Compound	Space group	Case	Method	Remark	Highest zone-center phonon [cm-1]	experiment
C4H10N2S4	P21/c	at 8 GPa	vdW-DF3-opt2	without LO-TO splitting	3300	-
Mn6ZnGe	P-6m2	-	MACE-MPA-0 (machine-learned potential)	without LO-TO splitting	242	-
Na2CaGe	Fm-3m	-	PET-OMAD-S (machine-learned potential)	without LO-TO splitting	199	-
Ge (germanium)	No. 12	-	LDA	without LO-TO splitting	308	Ge (diamond type, Fd-3m): highest zone-centre phonon = 301 cm⁻¹ (Raman scattering)
PbHfSe3	Pm-3m	-	PBEsol	without LO-TO splitting	235	-
BaMoSe4	I41/a	-	PET-MAD-S 1.6 (machine-learned potential)	without LO-TO splitting	360	-
Ag₇Cu	No. 69	-	GFN1-xTB (tight binding)	without LO-TO splitting	168	-
CeNi2In	Fm-3m	-	optPBE-vdW	without LO-TO splitting	147	-
Cs₃TcO₄	No. 121	-	MACE-MPA-0+D3(BJ) (machine-learned potential)	without LO-TO splitting	721	-
carbon dioxide-III	No. 64	ε_biax = +2.25% in the (010) plane, all other strains zero	PET-MAD-S 1.6+D3(BJ) (machine-learned potential)	without LO-TO splitting	2301	CO2 (alpha-CO2 (cubic), Pa-3): highest zone-centre phonon = 2344 cm⁻¹ (film, 65 K, infrared transmission spectroscopy)
PdAgZnAl	F-43m	-	PET-OMat-S (machine-learned potential)	without LO-TO splitting	224	-
C₂₀H₂₀AsF₆O₄S₁₂	No. 2	pressure: 3 GPa	r2SCAN+D3(BJ)	without LO-TO splitting	3201	-
C₃H₅N₃O₄	No. 9	pressure: 1.5 GPa	PET-MAD-S 1.6+D3(BJ) (machine-learned potential)	without LO-TO splitting	3345	C3H5N3O4 (Cc) at ambient pressure: highest zone-centre phonon = 3142 cm⁻¹ (infrared)
TaMnGaC	P-6m2	-	PET-OMat-S (machine-learned potential)	without LO-TO splitting	646	-
In2GaAlSb4	P3m1	-	PET-OMAD-S (machine-learned potential)	without LO-TO splitting	300	-
SrCd₂As₂	No. 164	-	PBEsol	without LO-TO splitting	170	-
C6H6BrN	P21/m	-	r2SCAN+D3(BJ)	without LO-TO splitting	3212	-
Fe3Co4Ge2	P-3m1	-	SevenNet-l3i5 (machine-learned potential)	without LO-TO splitting	241	-
Rh₅Pt	No. 65	-	PBEsol	without LO-TO splitting	236	-
BaMg2Cu3	P4/mmm	-	PBEsol	without LO-TO splitting	269	-
MgZnSnAl₂	No. 107	-	PBEsol	without LO-TO splitting	290	-
AgAu₂InSb₂	No. 115	-	WC	without LO-TO splitting	155	-
LaHBrI	No. 164	-	rev-vdW-DF2	without LO-TO splitting	962	-
HgZn3S4	P3m1	-1% biaxial strain in the (0001) plane	PBEsol	without LO-TO splitting	342	-